DFT results

rSCAN gives CdZn4S5 [Cm] a calculated max. energy gap near EF of 2.164 eV and a calculated E_LUMO − E_HOMO of 2.164 eV. Experiment gives CdZn4S5 (alloy, F-43m) a band gap of 3.25 eV (film, 190 nm, optical absorption). HSE06@PBE gives wurtzite zinc monoselenide [P63mc, no. 186] a calculated max. energy gap near EF of 2.553 eV and a calculated E_LUMO − E_HOMO of 2.553 eV. Measurements on it find a band gap of 2.8 eV (wurtzite). WC predicts that Se substituting for Br in CsK3Br4 [Im-3m] (12.5% Se) has a calculated max. energy gap near EF of 2.659 eV and a calculated E_LUMO − E_HOMO of 0.000 eV. DFT-HSE06 predicts that GeBrI [P3m1, no. 156] has a calculated max. energy gap near EF of 2.785 eV and a calculated E_LUMO − E_HOMO of 2.785 eV. HSE06@PBE gives GeSiS2Se2 [C2] a calculated max. energy gap near EF of 2.450 eV and a calculated E_LUMO − E_HOMO of 2.450 eV. PBE0 predicts that Mn substituting for Cu (site 2 of 2) in Cu2CdSiSe4 [I-4] (25% Mn) (remark: doubtful: the moment doesn't fit the electron count, so bands are partly filled on this k-mesh) has a calculated max. energy gap near EF of 1.321 eV, a calculated E_LUMO − E_HOMO of 0.000 eV, a cell spin magnetic moment of 4.25 μB and a maximum site-projected spin moment of 4.292 μB. DFT-PBEsol gives F at the O position (FO) (next to 2 Hf) in Ba3HfTi2O9 [Cmm2, no. 35] (sublattice concentration 1/18) a calculated max. energy gap near EF of 2.363 eV and a calculated E_LUMO − E_HOMO of 0.000 eV. rev-vdW-DF2 predicts that a neutral missing Se atom (VSe) (next to 3 Mo) in ordered W0.5Mo0.5Se2 [P-6m2, no. 187] (24 atoms per supercell) has a calculated max. energy gap near EF of 0.239 eV and a calculated E_LUMO − E_HOMO of 0.239 eV. Experimentally, W0.5Mo0.5Se2 (monolayer, P63/mmc) has an optical gap of 1.63 eV (monolayer, 12 K, photoluminescence). DFT-HSE06 gives a neutral missing N atom (VN) (site 8 of 8) in ZrGe2Si3N8 [Pm, no. 6] (42 atoms per supercell) (remark: doubtful: a missing or small moment may come from starting with too little spin, or none) a calculated max. energy gap near EF of 1.948 eV, a calculated E_LUMO − E_HOMO of 0.000 eV, a cell spin magnetic moment of 0.000 μB and a maximum site-projected spin moment of 0.000 μB. DFT-r2SCAN gives Ga6P3Sb2As [P1, no. 1] a calculated max. energy gap near EF of 0.776 eV and a calculated E_LUMO − E_HOMO of 0.776 eV. r2SCAN+rVV10 gives Sb at the Cd position (SbCd) (next to 3 S and 1 Se) in ordered CdS0.5Se0.5 [P3m1, no. 156] (doped with 5.56% antimony) a calculated max. energy gap near EF of 1.299 eV and a calculated E_LUMO − E_HOMO of 0.000 eV. PBE0@PBE predicts that gallium mononitride has a calculated max. energy gap near EF of 3.881 eV and a calculated E_LUMO − E_HOMO of 3.881 eV. When it is measured, the band gap is 3.45 eV (wurtzite, 298 K). HSE06@PBE gives a neutral missing Te atom (VTe) (next to 3 Ga) in ordered In0.5Ga0.5Te [P-6m2, no. 187] (32 atoms per supercell) a calculated max. energy gap near EF of 0.864 eV and a calculated E_LUMO − E_HOMO of 0.864 eV. DFT-r2SCAN gives Ge at the Si position (GeSi) in silicon(IV) oxide [C2/c, no. 15] (sublattice concentration 1/12) a calculated max. energy gap near EF of 6.011 eV and a calculated E_LUMO − E_HOMO of 6.011 eV. In experiments on undoped SiO2 (amorphous, fused silica), the band gap is 9.0 eV (298 K). PBE+D4 gives β-gallium monoselenide [P63/mmc, no. 194] a calculated max. energy gap near EF of 0.825 eV and a calculated E_LUMO − E_HOMO of 0.825 eV. Experimentally, it has a band gap of 2.0 eV. HSE06@PBE predicts that Al3PAs2 [I-4m2] has a calculated max. energy gap near EF of 2.107 eV and a calculated E_LUMO − E_HOMO of 2.107 eV. r2SCANh predicts that ordered Mg0.5Zn0.5O [R-3m, no. 166] has a calculated max. energy gap near EF of 3.996 eV and a calculated E_LUMO − E_HOMO of 3.996 eV. In experiments on Mg0.5Zn0.5O (alloy, P63mc), the band gap is 4.5 eV (film). LAK predicts that beta-Sn3N4 [P63/m] has a calculated max. energy gap near EF of 0.610 eV and a calculated E_LUMO − E_HOMO of 0.610 eV. Experiment gives Sn3N4 (γ, spinel, Fd-3m) a band gap of 1.6 eV (direct, approximate). DFT-HSE06 gives Se at the Te position (SeTe) (next to 3 Sb) in GST-124 [R3m, no. 160] (sublattice concentration 1/16) a calculated max. energy gap near EF of 0.309 eV and a calculated E_LUMO − E_HOMO of 0.309 eV. PW91 predicts that InAlO3 [R3c] has a calculated max. energy gap near EF of 2.484 eV and a calculated E_LUMO − E_HOMO of 2.484 eV. WC gives alpha-magnesium dihydride a calculated max. energy gap near EF of 3.533 eV and a calculated E_LUMO − E_HOMO of 3.533 eV. PBEsol0 gives Ge substituting for Sn in SnSi [F-43m] (1 in 16) a calculated max. energy gap near EF of 1.511 eV and a calculated E_LUMO − E_HOMO of 1.511 eV. B3LYP gives CdZnNbVO7 [P1, no. 1] a calculated max. energy gap near EF of 4.661 eV and a calculated E_LUMO − E_HOMO of 4.661 eV. DFT (LDA) predicts that a neutral missing Si atom (VSi) (site 1 of 2) in ordered Ge0.25Si0.75O2 [Cmmm, no. 65] (24 atoms per supercell) (remark: doubtful: the moment doesn't fit the electron count, so bands are partly filled on this k-mesh) has a calculated max. energy gap near EF of 3.732 eV and a calculated E_LUMO − E_HOMO of 0.000 eV. DFT-PBEsol gives LiNbO3-type lithium metatantalate a calculated max. energy gap near EF of 3.713 eV and a calculated E_LUMO − E_HOMO of 3.713 eV. Measurements on it find a band gap of 4.8 eV (powder, UV-vis diffuse reflectance). DFT-PBEsol predicts that a neutral missing Sn atom (VSn) in PbSnSTe [R3m, no. 160] (28 atoms per supercell) has a calculated max. energy gap near EF of 0.252 eV and a calculated E_LUMO − E_HOMO of 0.000 eV. HSE06@PBE gives a neutral S-on-Se antisite defect (SSe) (site 3 of 4) in W3MoS4Se4 [P3m1, no. 156] (36 atoms per supercell) a calculated max. energy gap near EF of 1.193 eV and a calculated E_LUMO − E_HOMO of 1.193 eV. r2SCAN+D3(BJ) predicts that Cl at the Se position (ClSe) (site 3 of 4) in TiSnSe4 [P3m1, no. 156] (sublattice concentration 1/16) (remark: doubtful) has a calculated max. energy gap near EF of 0.523 eV. PBE0 predicts that Br at the S position (BrS) (site 2 of 2) in dipotassium disulfide [P-62m, no. 189] (doped with 16.7% bromine) (remark: doubtful: the run may have ended in a false, metastable or unconverged electronic or spin state) has a calculated max. energy gap near EF of 0.853 eV, a calculated E_LUMO − E_HOMO of 0.000 eV, a cell spin magnetic moment of 0.000 μB and a maximum site-projected spin moment of 0.000 μB. HSE06+D3(BJ) predicts that a sheet of Ga2SeS has a calculated max. energy gap near EF of 3.362 eV and a calculated E_LUMO − E_HOMO of 3.362 eV. HSE06+D3(BJ) predicts that a neutral missing Zn atom (VZn) in Mg2CdZnO4 [P3m1, no. 156] (32 atoms per supercell) has a calculated max. energy gap near EF of 1.925 eV, a calculated E_LUMO − E_HOMO of 0.379 eV, a cell spin magnetic moment of 1.996 μB and a maximum site-projected spin moment of 0.394 μB. DFT-PBEsol gives a nanosheet of SnGeSb4Te8 a calculated max. energy gap near EF of 0.249 eV and a calculated E_LUMO − E_HOMO of 0.249 eV.